Computed values

compound; symmetry; case; functional; remark; result; expt.
InTe; Fm3̄m; P = 4 GPa; PBE+D3(BJ); -; N(E) within ~0.2 eV of E_F 0.418 states/eV per atom; -
Si₅GeN₈; Pm; -3% uniaxial deformation along [100]; GGA-PBEsol; -; cell volume per atom 10.7 Å^3/atom; -
ScGaN₂; R3̄m; -; GGA-PBE; -; E_f -0.93 eV atom⁻¹; -
Ge₂SSe; P2₁/m; +1.5% uniaxial deformation along [010]; rev-vdW-DF2; -; "a-axis length 4.294 angstrom; unit-cell edge length b 3.845 angstrom; c-axis length 10.77 angstrom; volumetric mass density 4.790 g/cm³; nearest-neighbor distance averaged over all atoms 2.496 angstrom; shortest Se nearest-neighbour distance 2.590 angstrom"; -
W2MoN3; Immm; on the lattice of Hf2MoN3; GGA-PBE; -; "nearest-neighbor distance averaged over all atoms 2.167 angstrom; avg. NN distance at the W site (6 neighbors) 2.210 angstrom"; -
tetragonal Nb₅Ge₃; -; -; GGA-PBE; -; "volumetric mass density 8.438 g/cm³; nearest-neighbor distance averaged over all atoms 2.672 angstrom; a-axis length 10.20 angstrom; c-axis length 5.159 angstrom; mean radius of the first coordination shell around the niobium site 2.891 angstrom"; density 8.55 g/cm³ (W5Si3 type, X-ray density), a = 10.165, c = 5.135 Å (tetragonal, X-ray diffraction)
Mg₂Pt₃O₈; P6₃mc; -; GGA-PBEsol; -; min. optical phonon freq. at Γ (imag. as negative) 63.07 1/cm; -
Al₃PAsSb; P3m1; +1.5% shear deformation between [0001] and [112̄0]; PBE0@PBE; -; theoretical minimum direct band gap 2.059 eV; -
FeIr₃; Pm3̄m; -; optB88-vdW; not the ground state; "C44 187.1 GPa; largest local magnetic moment (spin contribution) 2.713 Bohr magnetons; Poisson's ratio (Voigt–Reuss–Hill average) 0.260; longitudinal wave velocity of the polycrystalline aggregate 5.059 km s⁻¹; transverse acoustic velocity v_T in polycrystalline form 2.881 km s⁻¹; Debye characteristic temperature from elastic data 394.8 K"; -
HfZrN₂; Pmma; -; MACE-MPA-0 (machine-learned potential); -; energy relative to the ordered P6̄m2 structure 12.01 meV/atom; -
Ga₃AlP₃As; Cm; -1.5% uniaxial deformation along [010]; WC; -; theoretical energy gap 1.21 eV; -
gray antimony (Sb); -; (0001) biaxial strain, ε = -1.2%; GGA-PBEsol; without LO-TO splitting; maximum zone-center phonon frequency (no LO-TO splitting) 134 1/cm; unstrained Sb (R-3m): highest zone-centre phonon 155.8 cm⁻¹ (single crystal, 7 K, femtosecond pump-probe reflectivity)